Computed values

SevenNet-l3i5 (machine-learned potential) gives an atomically thin sheet of TiMoTe₄ (ε = +2% along the shortest lattice translation, zero transverse strain) (remark: doubtful: it relaxed to a cell whose proportions differ from the given one's by over 8%) an E_strain of 1.444 meV/atom and a σ2D (uniaxial, tensile positive) of 0.595 N/m.
DFT (r2SCAN) gives ScAlN₂ (P3m1) a static dielectric constant κ of 11.1.
DFT (PBE) gives La₂VCrO₆ (P4/mmm) a lattice parameter a of 3.893 angstrom, a c lattice constant of 7.869 angstrom, a D_calc of 6.637 g/cm^3 and an avg. NN distance rNN of 2.107 angstrom.
DFT (PBEsol) gives HfTiSi₂ (P2₁/m) (uniaxial strain ε = -2.4% along [001]) an average volume per atom of 15.5 Å^3/atom.
PET-OMAD-S (machine-learned potential) gives Ti₃VSi₂Ge₂ (Pmmm) a wavenumber of the lowest-lying optical phonon at the Brillouin zone centre (negative if imaginary) of -62.06 cm^-1.
PBE+U predicts that MnSnO4 (Cmmm) has an average volume per atom of 11.2 Å^3/atom.
DFT (r2SCAN) gives ZrTiV2O8 (C222) (-1.5% uniaxial strain along [100]) a net magnetization of 0.17 μ_B/atom.
DFT (PBEsol) predicts that TiWAg₂S₄ (P3m1) (1 GPa) has a net magnetization of 0.03 μ_B/atom.
DFT (PBEsol) gives HfZrTiGeO8 (I-4) (+0.75% uniaxial strain along [001]) a lattice parameter a of 4.899 angstrom, a c lattice constant of 10.51 angstrom, a D_calc of 6.826 g/cm^3, an avg. NN distance rNN of 1.874 angstrom, a shortest Ti–neighbor distance in the first coordination shell of 1.857 angstrom and a d_max from Ti to its first coordination shell of 1.857 angstrom.
DFT (r2SCAN) gives Mg₄HfTiO₈ (P222₁) (under biaxial strain of +1.6% in the (001) plane) a d_max from Hf to its first coordination shell of 2.132 angstrom and an εzz (z normal to the (001) plane) of -1.764 %.
MACE-MPA-0 (machine-learned potential) gives Fe₂Pt₃Co₃ (Cmmm) (20 GPa) an average volume per atom of 12.3 Å^3/atom.
DFT (PBE) gives SnSi₂O₆ (C2) a mean Sn-site bond distance (CN = 4) of 1.952 angstrom.
DFT (r2SCAN) predicts that Mg₃Zn₂CdO₆ (Pm) (uniaxial strain ε = -0.8% along [010]) has a calculated Eg^dir of 1.644 eV.
DFT (PBE) predicts that Ni₃Au₃Sn₂ (R3̄m) has a mean density of states in a window of roughly ±0.2 eV centred on EF of 0.503 states/eV per atom.
MACE-MPA-0 (machine-learned potential) predicts that ZrWSi₂ (Pmmm) has a formation energy from the elements of -0.13 eV per atom.
SevenNet-l3i5 (machine-learned potential) predicts that Sr₃CrN₃ (P6₃/m) (under uniaxial strain of +3% in the [0001] direction, other dimensions fixed) (remark: doubtful: it relaxed to a cell whose proportions differ from the given one's by over 8%) has an E_strain of 5.620 meV/atom and an axial stress under uniaxial loading (tensile positive) of 2.646 GPa.
DFT (PBEsol) predicts that SnGe (Pmna) has an average volume per atom of 28.4 Å^3/atom.
HSE06@PBE predicts that TlCdI₃ (Cmcm) (cell parameters taken from TlGeI₃) has a calculated band gap of 2.85 eV.
DFT (PBE) predicts that ZrHfTi₂O₈ (P1̄) (under biaxial strain of -2% in the (001) plane) has a hole effective mass mh* harmonically averaged over directions of 2.378 m_e, an E_strain of 10.57 meV/atom and a mean in-plane stress (negative in compression) of -7.097 GPa.
PBE+U gives Sr₂HfZrO₆ (P4/mmm) an average volume per atom of 14.4 Å^3/atom.
DFT (PBEsol) predicts that LiNbO2 (P63/mmc) (+0.5% biaxial strain in the (11-20) plane) has a wavenumber of the lowest-lying optical phonon at the Brillouin zone centre (negative if imaginary) of 67.20 cm^-1, an average high-frequency dielectric constant of 8.528 and an orientationally averaged refractive index in the long-wavelength limit of 2.920.
DFT (PBEsol) predicts that Mg2Co3Cu3C2 (P-4m2) has an average volume per atom of 11.0 Å^3/atom.
PBE+D3 gives Ca₄SbAs (I4mm) a bulk modulus K of 37 GPa.
DFT (PBEsol) gives Hg6SSe4Te (P3m1) a formation energy from the elements of -0.17 eV per atom.
r2SCAN+rVV10 gives Mo₄S₄Se₃Te (Pm) a calculated Eg^dir of 1.294 eV.
DFT (PBE) gives MgAgZnPb (F4̄3m) a mean density of states in a window of roughly ±0.2 eV centred on EF of 0.457 states/eV per atom and a ⟨vF⟩ of 10.98 10⁵ m/s.
SevenNet-l3i5 (machine-learned potential) gives CoVAsO₆ (Cc) an average volume per atom of 13.8 Å^3/atom.
GLLB-SC predicts that Zn₄S₃Se (P3m1) (uniaxial strain ε = +2% along [112̄0]) has a hole effective mass mh* harmonically averaged over directions of 0.427 m_e.
GW (G0W0@LDA) predicts that SrTiO₃ (P4mm) (under biaxial strain of +1.6% in the (001) plane) has a calculated band gap of 3.28 eV. Experiment gives unstrained SrTiO3 (Pm-3m) a band gap of 3.2 eV (powder, photoelectrochemical photocurrent spectrum).
DFT (PBEsol) gives B2 ScRu (Pm3̄m) (uniaxial strain ε = -3% along [110]) a mean density of states in a window of roughly ±0.2 eV centred on EF of 0.886 states/eV per atom, a ⟨vF⟩ of 5.254 10⁵ m/s, an E_strain of 6.972 meV/atom and an axial stress under uniaxial loading (tensile positive) of -4.624 GPa.
DFT (PBEsol) predicts that CrFeNi₂P₂ (P6̄2m) (remark: doubtful: it includes the strain energy of another functional's geometry) has a formation energy from the elements of -0.56 eV per atom.
PET-OMat-S (machine-learned potential) predicts that RhCuAl₄ (Cmmm) has a formation energy from the elements of -0.37 eV per atom.